Calculated properties

Within DFT (r2SCAN), GaAlAg4Y6 (C2/m) (+0.8% biaxial strain in the (010) plane) is found to have a density of states within about 0.4 eV of the Fermi energy of 0.732 states/eV per atom, a strain energy Es of 1.182 meV/atom and an average in-plane stress (tensile positive) of 0.886 GPa.
Co2NbSb (Fm-3m) was studied in MACE-MPA-0 (machine-learned potential), where its average volume per atom equals 14.7 A^3/atom.
L10 CuAu (P4/mmm) (-4.5% biaxial strain in the (100) plane) was studied in optB88-vdW, where its density of states within about 0.2 eV of the Fermi energy equals 0.268 states/eV per atom, its Fermi-surface average of vF equals 11.65 10⁵ m/s and its average in-plane stress (tensile positive) equals -2.992 GPa.
Ru2ScP2 (I4/mmm) was studied in PBEsol+DMFT, where its max. long-lived d moment (PM state) equals 0.020 μ_B, its largest instantaneous d-shell magnetic moment equals 1.427 μ_B and its mass enhancement factor equals 1.065.
B3 beryllium selenide was studied in hybrid DFT (HSE06), where its average volume per atom equals 17.0 A^3/atom.
Within DFT-PBEsol, AgRbC2 (P42/mmc) (remark: without LO-TO splitting) is found to have a maximum zone-center phonon frequency (no LO-TO splitting) of 1995 cm⁻¹. In experiments on AgRbC2 (P4/mmm), the highest zone-centre phonon is 1961 cm⁻¹ (powder, Raman).
Ru2LuBP (Cmcm) was studied in SCAN+rVV10, where its average volume per atom equals 14.4 A^3/atom.
Within PET-MAD-S 1.6 (machine-learned potential), AlGa4P2As3 (Imm2) is found to have a GH of 43.48 GPa, a VRH Young's modulus of 107.9 GPa, a ν (Hill average) of 0.240, an empirically predicted hardness HV of 6.566 GPa, a longitudinal wave velocity of the polycrystalline aggregate of 5.309 km/s and a transverse acoustic velocity vT in polycrystalline form of 3.103 km/s.
Within PBEsol+DMFT, TaNbVN3 (P3m1) (+1% biaxial strain in the (0001) plane) is found to have a computed bandgap energy of 0.00 eV.
indium beta-alumina (Al11InO17) (+2% biaxial strain in the (10-10) plane) was studied in r2SCAN+rVV10, where its average volume per atom equals 10.9 A^3/atom.
Within SCAN+rVV10, ScCsSSe (R3m) is found to have a formation energy per atom of -1.93 eV atom⁻¹.
TaLaPb2O6 (C2/m) was studied in DFT-PBEsol, where its harmonic mean of the directional hole effective masses equals 0.819 m_0.
SnNi3 (I4/mmm) was studied in rVV10, where its density of states within about 0.2 eV of the Fermi energy equals 0.624 states/eV per atom and its Fermi-surface average of vF equals 4.070 10⁵ m/s.
CaSbO3 (C2/m) was studied in DFT-PBEsol (remark: without LO-TO splitting), where its maximum zone-center phonon frequency (no LO-TO splitting) equals 606 cm⁻¹.
Within hybrid DFT (HSE06), Al2CoIr2HfTi2 (P-4m2) is found to have a formation energy per atom of -0.71 eV atom⁻¹.
Within hybrid DFT (HSE06), In3Y4Fe2 (P2/m) (remark: doubtful) is found to have an average volume per atom of 24.2 A^3/atom.